First-principles data

[r2SCAN] Hf2TaN4 (Fd-3m), (311) surface: γ_surf = 1.7 J/m2
[PBEsol] Cr₃Ni₁₂Zn (#123), (114) face: γ_surf = 2.4 J/m2
[DD-RSH-CAM with spin-orbit coupling] ordered GeTe₀.₈₇₅S₀.₁₂₅ (#2): calculated band gap = 0.7 eV
[r2SCAN] CuAl8 (I4/mmm), (301) surface: WF = 4.1 eV
[DD-RSH-CAM with spin-orbit coupling] ordered Hg₀.₅Zn₀.₅Se (#122): calculated smallest vertical gap relative to the band gap Eg, both from DD-RSH-CAM = 0.00 eV
[r2SCAN+rVV10] ordered ZnTe₀.₅S₀.₅ (#8): magnetization M = 0.0 Bohr magnetons per atom
[HSE06] Li₂HgSnSe₄ (#7): calculated band gap = 2.2 eV; vs experimental value: Li2HgSnSe4 (Pmn21): band gap = 1.93 eV (single crystal)
[r2SCAN+rVV10] Ca₃BiAs (#59): formation energy = -1.2 eV per atom
[DD-r2SCANH with spin-orbit coupling] Rb₂ZnSnS₄ (#82): calculated band gap = 3.8 eV
[r2SCAN+rVV10] CoRu₁₁O₄₈ (#1) (remark: the magnetic order is undecided): max. atomic moment = 0.68 μ_B, μ0M = 0.04 T, energy of the lowest non-ferromagnetic order relative to the ferromagnetic state = 0.0 meV per magnetic atom
[r2SCANh] NaInSn₂ (#19): calculated minimum direct energy gap = 0.95 eV, calculated SOC-corrected band gap = 0.62 eV, density = 5.25 g/cc, decomposition energy (negative if stable) = 1 meV/atom
[r2SCAN] IrS2 (Pnma): mean atomic volume = 17 Å³/atom; vs experimental value: volume = 16.54 Å³/atom (diffraction)